Simulation summary

With r²SCAN, we obtain for VMoCr2Ge (Amm2) a formation enthalpy of -0.1 eV atom⁻¹. Calculations on Al₃Ni₅Si₂ (I4/m, #87) with GGA-PBE yield a formation enthalpy of -0.6 eV atom⁻¹. With r2SCAN+U, we obtain for V₂B₂O₅ (P2₁, #4) a formation enthalpy of -2.5 eV atom⁻¹. With r²SCAN, we obtain for CuY₂KTe₄ (Cmcm, #63) a formation enthalpy of -1.4 eV atom⁻¹. Calculations on PdNaRbH₂ (I4mm, #107) with r²SCAN yield a formation enthalpy of -0.2 eV atom⁻¹. With r2SCAN+rVV10, we obtain for NaSbTe₂ (R-3m, #166) a formation enthalpy of -0.5 eV atom⁻¹. With r2SCAN+rVV10, we obtain for CrB2O3F2 (C2/m) a formation enthalpy of -2.6 eV atom⁻¹. With PBE0, we obtain for BeSiO₃ (Aem2, #39) a formation enthalpy of -2.9 eV atom⁻¹. Measurements on WS2 (P63/mmc) find a formation enthalpy of -259.41 kJ/mol (298 K). Calculations on tungsten disulfide (P6₃/mmc, #194) with HSE06+D3 yield a formation enthalpy of -0.9 eV atom⁻¹. Calculations on LiAsSe₂ (R-3, #148) with r²SCAN yield a formation enthalpy of -0.6 eV atom⁻¹. Calculations on cadmium cyanamide (R-3m, #166) with r²SCAN yield a formation enthalpy of 0.0 eV atom⁻¹. Measurements on HBO2 (orthorhombic, form III, Pnma) find a formation enthalpy of -791 kJ/mol, or -2.05 eV/atom (298.15 K, solution calorimetry in water). With r2SCAN+rVV10, we obtain for HBO2 (P41) a formation enthalpy of -2.0 eV atom⁻¹. Experimentally, CuInS2 (I-42d) has a formation enthalpy of -0.5744 eV/atom. With r2SCAN+rVV10, we obtain for copper indium sulfide (P3m1, #156) a formation enthalpy of -0.6 eV atom⁻¹. When LaP (Fm-3m) is measured, the formation enthalpy is -72.2 kcal/mol (NaCl type). Calculations on B1 lanthanum phosphide with BEEF-vdW yield a formation enthalpy of -1.6 eV atom⁻¹. With r²SCAN, we obtain for Ta₂LuCaN₄ (Pnnm, #58) a formation enthalpy of -1.6 eV atom⁻¹. As measured, CaAl2O4 (P21/c) has a formation enthalpy of -2327 kJ/mol (298 K). With r²SCAN, we obtain for monocalcium aluminate (R3m, #160) a formation enthalpy of -3.2 eV atom⁻¹. With r²SCAN, we obtain for barium metaniobate (P6₃/m, #176) a formation enthalpy of -3.1 eV atom⁻¹. Calculations on Li3CaMnN3 (R-3) with r2SCAN+rVV10 yield a formation enthalpy of -0.8 eV atom⁻¹. Calculations on Ca3Fe4O9 (C2/m) with r2SCAN+U yield a formation enthalpy of -2.3 eV atom⁻¹. Calculations on Ni₄Ta₆C₅ (P4/mmm, #123) (spin-unpolarized) with r²SCAN yield a formation enthalpy of -0.5 eV atom⁻¹. Calculations on Rb₂SeCl₆ (Fm-3m, #225) with r²SCAN yield a formation enthalpy of -1.3 eV atom⁻¹. Calculations on MnK₂O₂ (C222₁, #20) with r²SCAN yield a formation enthalpy of -1.5 eV atom⁻¹. With r2SCAN+rVV10, we obtain for Hf2ICl5 (Amm2) a formation enthalpy of -1.8 eV atom⁻¹. Calculations on RhAlLi₂O₄ (C2/m, #12) with r²SCAN yield a formation enthalpy of -2.2 eV atom⁻¹.